| crystal | space group | case | theory | remark | result | measured |
|---|---|---|---|---|---|---|
| S2Se4Sn2W | No. 156 | - | PBEsol | - | DOS near EF (about ±0.2 eV) 0.264 states/eV per atom | - |
| Ir2NiRh | No. 119 | - | r2SCAN+rVV10 | - | DOS near EF (about ±0.2 eV) 1.148 states/eV per atom; average band velocity magnitude at EF 3.763 10⁵ m/s | - |
| CuGe2Zr | No. 129 | - | rev-vdW-DF2 | - | DOS near EF (about ±0.2 eV) 0.436 states/eV per atom | - |
| CGaHf2 | No. 194 | - | HSEsol | - | DOS near EF (about ±0.2 eV) 0.214 states/eV per atom | - |
| AgGeLaSr | No. 216 | - | LAK | doubtful | DOS near EF (about ±0.2 eV) 0.395 states/eV per atom; average band velocity magnitude at EF 3.622 10⁵ m/s | - |
| iron monoboride | No. 62 | keeping the VB lattice | HSE06 | - | DOS near EF (about ±0.2 eV) 0.193 states/eV per atom; near-EF spin polarization -30.65 %; maximum local spin moment 3.067 μ_B | unstrained FeB (Pnma): ordered moment 1.1 μB (for Fe, 4 K, magnetisation) |
| anti-CdI2-type Ti2O | P-3m1 | - | MS-B86bl | - | DOS near EF (about ±0.2 eV) 0.334 states/eV per atom; average band velocity magnitude at EF 4.223 10⁵ m/s | - |
| HfNb2Si2Zr | No. 107 | - | PBEsol | - | DOS near EF (about ±0.2 eV) 0.471 states/eV per atom | - |